| compound | space group | system | theory | remark | result | measured |
|---|---|---|---|---|---|---|
| Mo3SnS8 | #187 | rhenium substituting for molybdenum (site 2 of 2), 8.33% Re doping | rev-vdW-DF2 | - | a-axis length 3.281 Å; lattice parameter c 24.36 Å; average of the 6 shortest interatomic distances from the doping site 2.410 Å; relative change in volume per atom 0.069 % | - |
| HfZr3CN3 | #38 | lead substituting for hafnium, sublattice concentration 1/4 | PBEsol | - | DOS near EF (about ±0.4 eV) 0.278 states/eV per atom | - |
| ordered Hf0.25Zr0.75O2 | #25 | neutral oxygen vacancy (site 2 of 6), calculated in a cell of 24 atoms | HSE06@PBE | - | calculated largest energy gap near the Fermi level 3.569 eV; calculated HOMO-LUMO energy gap ΔEHL 1.976 eV | - |
| VSiC2(11-20) | #156 | 6.2 Å thick film | PET-MAD-S 1.6 (machine-learned potential) | - | γ_surf 2.40 J m⁻² | - |
| Ge9Si | R3m | neutral Ge vacancy (site 1 of 9), 30-atom cell, Si-rich | PET-MAD-S 1.6 (machine-learned potential) | - | energy of formation 2.74 eV | - |
| ordered Al0.5Ga0.5F3 | #148 | - | PET-MAD-S 1.6 (machine-learned potential) | - | B0 43 GPa | - |
| magnesium orthosilicate | #227 | - | PBE | - | cell volume per atom 9.8 Å³ per atom | volume 9.36 Å³/atom (diffraction) |
| Sr2H3I(11-20) | #164 | 8.5 Å thick film | LDA | - | ionization potential 4.05 eV | - |
| ordered W0.5Mo0.5SeTe | #156 | neutral molybdenum vacancy, calculated in a cell of 24 atoms | LDA | doubtful: the moment doesn't fit the electron count, so bands are partly filled on this k-mesh | net spin magnetisation per cell 0.519 μ_B; largest on-site spin moment 0.046 μ_B | - |
| NaH6TeO6F | #146 | neutral interstitial hydrogen, pure-element reservoirs, 30-atom supercell | SevenNet-0+D3(BJ) (machine-learned potential) | - | energy of formation -0.44 eV | - |
| MgZnSnGeO6 | R3 | - | rigid-ion Morse (force field) | - | cell volume per atom 10.6 Å³ per atom | - |
| tetragonal indium monotelluride(1 0 0) | - | 12.9 Å thick film | WC | doubtful: it includes the strain energy of another functional's geometry | γ_surf 0.19 J m⁻² | - |
| Gd2O3 | R-3c | - | PET-OMat-S (machine-learned potential) | - | cell volume per atom 15.6 Å³ per atom | Gd2O3 (Ia-3): volume 15.70 Å³/atom (diffraction) |
| SrAu2Ge2 | #69 | - | r2SCAN | - | a-axis length 6.415 Å; unit-cell parameter b 6.425 Å; lattice parameter c 10.40 Å; crystallographic density Dx 9.709 g/cm3; average distance from each atom to its closest neighbor 2.749 Å; average distance between Au and its 4 nearest neighbours 2.638 Å | SrAu2Ge2 (ThCr2Si2 type, I4/mmm): density 9.89 g/cm³ (X-ray density, X-ray diffraction) |
| MgCd5Te6 | P3m1 | Zn substituting for Cd (site 4 of 5), 1 in 15 | r2SCAN | - | a-axis length 4.604 Å; lattice parameter c 22.64 Å; average of the 4 shortest interatomic distances from the doping site 2.677 Å; relative change in volume per atom -1.159 % | - |
| Mo2Ga5(1 0 0) | #127 | 4.6 Å thick film | PBE | - | DOS near EF (about ±0.2 eV) 0.465 states/eV per atom | - |
| ordered WS0.5Se0.5Te | #156 | neutral tungsten vacancy (next to 3 S and 3 Te), pure-element reservoirs, 24-atom supercell | PET-OMat-S (machine-learned potential) | doubtful: it includes the strain energy of another functional's geometry | energy of formation 2.81 eV | - |
| rock-salt TbSe | Fm-3m | - | PBE | - | calculated energy gap 0.00 eV | - |
| ε-Fe2N-type tungsten semicarbide | - | boron substituting for carbon (site 1 of 2), sublattice concentration 1/9 | PBE | - | a-axis length 5.265 Å; lattice parameter c 4.771 Å; average of the 6 shortest interatomic distances from the doping site 2.139 Å; relative change in volume per atom 0.508 % | - |
| ordered In0.5Ga0.5Se0.75Te0.25 | #156 | silicon substituting for gallium (site 2 of 2), sublattice concentration 1/8 | PBE+D3(BJ) | doubtful | net spin magnetisation per cell 0.097 μ_B; largest on-site spin moment 0.009 μ_B | - |
| CoNiAsP | #25 | - | PET-OMat-S (machine-learned potential) | - | ΔEf -0.35 eV atom⁻¹ | - |
| Co3Pd(1 1 0) | #47 | 6.2 Å thick film | PBE | - | workfunction 4.87 eV | - |
| ScBiSb2Se2Te4 | - | sheet | SCAN | doubtful: it includes the strain energy of another functional's geometry | mixing energy relative to isostructural BiSbSeTe2 and ScSbSeTe2 sheets 13.01 meV/atom | - |
| Ga4P2AsSb | R3m | neutral P-on-As antisite, 32-atom cell, from the pure elements | PBE | doubtful | energy of formation -0.10 eV | - |
| YSc2In2N5(1 0 0) | #12 | 14.2 Å thick film | PBE | - | workfunction 4.99 eV | - |
| AlGa5As6 | Cm | (010) surface, 6.1 Å film | HSE06@PBE | - | EA 4.55 eV | - |
| delta-titanium dihydride(1 1 0) | - | 9.3 Å thick film | r2SCAN | - | DOS near EF (about ±0.2 eV) 0.528 states/eV per atom | - |
| ordered Sn0.25Ge0.625Si0.125 | #160 | - | SCAN | doubtful | DOS near EF (about ±0.4 eV) 0.121 states/eV per atom | - |
| IrCu6Al | #123 | gold substituting for iridium, sublattice concentration 1/4 | LAK | doubtful: it includes the strain energy of another functional's geometry | substitution energy E_sub -0.14 eV | - |
| MgCdSSe | P3m1 | (11-20) surface, 4.2 Å film | HSE06@PBE | - | ionization potential 7.01 eV | - |
| ordered CdTe0.75Se0.25 | #160 | biaxially strained by -3% in the (111) plane | HSE06@PBE | - | calculated largest energy gap near the Fermi level 1.385 eV; calculated HOMO-LUMO energy gap ΔEHL 1.385 eV | - |
| GeSi3 | Pmn21 | - | r2SCAN | - | cell volume per atom 20.7 Å³ per atom | - |